Pd2Se3 [Pmmn, orthorhombic], (001) facet by DFT (r2SCAN) => specific surface energy 0.04 J/m2
baddeleyite (zirconium oxide) by PBE0 => static dielectric constant 19.2 [observed: static permittivity 25 (monoclinic)]
Li4Mn3O8 [C2/m, monoclinic], temperature: 300 by r2SCAN+U (remark: without scattering by spins) => maximum directional κL at room temperature from the r2SCAN+U phonon Boltzmann transport equation 7.17 W/(m·K), κl,avg (300 K, isotopically pure, BTE, r²SCAN+U) 5.73 W/(m·K), κph,a (300 K, r2SCAN+U BTE) 7.15 W/(m·K), lattice thermal conductivity along the b axis at room temperature (BTE, r2SCAN+U) 7.09 W/(m·K), lattice thermal conductivity along the c axis at room temperature (BTE, r2SCAN+U) 4.07 W/(m·K)
Cu2HgSiSeS3 [Cm, monoclinic] by HSEsol => theoretical energy band gap 1.49 eV
BaMo2O4(AsO4)2 [P21/c] by DFT (r2SCAN) => formation energy from the elements -1.99 eV per atom
fluorite-type gold dialuminide by phonons alone in r2SCAN, at 300 K => electronic mean free path ℓ at room temperature calculated with r²SCAN 18.3 nm
Zr8C5 [R-3m, rhombohedral] by DFT (r2SCAN) => magnetic moment 0.00 μB/atom
Ag2CdGeSe3S [Cm, monoclinic] by r2SCAN+rVV10 => magnetic moment 0.00 μB/atom
Ba3BiN [P63/mmc, hexagonal] by AMSET without the carriers' screening of phonons (r2SCAN's bands fitted to HSE06's, with spin-orbit coupling) => POP share of the total hole scattering rate at 600 K (pure crystal) 99 %, AMSET peak σS² along the most favorable axis divided by σS² along the least favorable axis at equal p-type doping and 600 K 1.8, p-type PF_max (AMSET, best axis, 600 K) 5.3 μW/(cm K²), σ (p = 10¹⁹ cm⁻³, 600 K, AMSET) 42 S/cm, hole mobility at p = 10¹⁹ cm⁻³ and 600 K (AMSET) 26 cm²/(V s)
Ba2NiSi3 [P-62m, hexagonal] by DFT (PBEsol) => e-ph-limited resistivity at room temperature, minimised over current direction 26.76 uOhm cm, ratio of the resistivity along the least conductive direction to that along the most conductive 7.17, resistivity due to phonon scattering at 77 K, calculated with Ziman's formula 10.94 uOhm cm, temperature coefficient of the phonon-limited resistivity at room temperature 0.365 % per K, Drude relaxation time at room temperature 10.3 fs, Drude plasma frequency ωp from PBEsol 2.75 eV
Ba2NbS4 [I4/mmm, tetragonal] by DFT (r2SCAN) => current spin polarization (I_maj − I_min)/(I_maj + I_min) 0.00 %, min. plasma freq. over all directions 0.14 eV, largest principal plasma frequency 2.99 eV, ρλ product 41.9 10⁻¹⁶ Ω m², minimum ρλ over the transport axes 28.0 10⁻¹⁶ Ω m², rms group velocity of electrons at the Fermi energy 4.66 10⁵ m/s
YPdAg2 [I4/mmm, tetragonal] by Meep, on r2SCAN => extinction ratio of the wire-grid polarizer at 365 nm 28.1 dB, wire grid polariser transmission at 365 nm 66 %
Sc5Se6 [C2/m, monoclinic], (101) facet by DFT (r2SCAN) => WF 3.39 eV
Sr2Rh12Sn7 [P-6, hexagonal], (11-20) facet by DFT (r2SCAN) => specific surface energy 1.42 J/m2
RuIn3 [P42/mnm] by hybrid DFT (HSE06) => aa component of the lattice thermal conductivity tensor at room temperature (phonon Boltzmann equation, DFT-HSE06) 4.53 W/(m·K), HSE06 phonon thermal conductivity in the b direction at room temperature from Boltzmann transport theory 4.53 W/(m·K), c-axis κl at room temperature obtained by solving the BTE at the HSE06 level 3.80 W/(m·K), thermal-conductivity-weighted median phonon mean free path at room temperature from HSE06 BTE calculations 55.0 nm, κL,avg (300 K, isotopically pure, BTE, HSE06) 4.31 W/(m·K), Γ_4ph/Γ_total of heat-carrying modes (300 K, BTE, HSE06) 4.6 % [observed: thermal conductivity 2 W/(m K) (polycrystal, 290 K, steady state), thermal conductivity 5.5 W/(m K) (300 K, less the electrons' part, lattice part)]
HfGe [Pnma, orthorhombic], (001) facet by DFT (r2SCAN) => specific surface energy 1.34 J/m2
Sr4In3Ge [Pmm2, orthorhombic] by DFT (r2SCAN) => cell volume per atom 34.3 Å3/atom
PbInO2 [R-3m, rhombohedral] by DFT (r2SCAN) => crystal density 8.84 g/cc, ΔE vs. competing phases 77 meV atom⁻¹, E_coh 4.12 eV per atom, DOS(EF) 0.10 per eV per atom
MgZn2Se3 [Cc, monoclinic] by hybrid DFT (HSE06) => birefringence at 248 nm from the HSE06 band structure 0.083, HSE06 refractive index at 248 nm 2.94
chalcopyrite zinc silicon diarsenide [I-42d, tetragonal] by HSEsol (remark: without LO-TO splitting) => highest Γ-point phonon frequency 412 cm^-1
beta-lithium metatitanate [C2/c, monoclinic] by HSE06 with spin-orbit coupling where it matters, averaged at 300 K, over all directions => avg. mh* at the HSE06 level 1.85 m₀
LuTiO3 [Pnma, orthorhombic] by r2SCAN+U => largest atom-resolved magnetic moment 0.68 Bohr magnetons, magnetization 0.21 T, energy of the lowest non-ferromagnetic order relative to the ferromagnetic state 4 meV per magnetic atom
Tc2Al [I4/mmm, tetragonal] by DFT (r2SCAN) => electrical resistivity of a square nanowire 8 nm wide at room temperature (r2SCAN, with any SOC correction) 25.2 uOhm cm, Drude relaxation time at room temperature (r2SCAN, with any spin-orbit correction) 14.0 fs, electrical resistivity due to phonon scattering at 77 K in the Ziman approximation, using r2SCAN with any correction for spin-orbit interaction 1.53 uOhm cm, unscreened plasma frequency ωp from the r²SCAN functional 4.96 eV, (1/ρ)(dρ/dT) of the phonon-limited resistivity at room temperature in r2SCAN with any SOC correction 0.389 % per K, maximum-to-minimum directional resistivity ratio from r2SCAN with any spin-orbit coupling correction 1.71
thallium(I) hexafluoroarsenate [R-3, rhombohedral], (11-20) facet by r2SCAN+rVV10 => specific surface energy 0.20 J/m2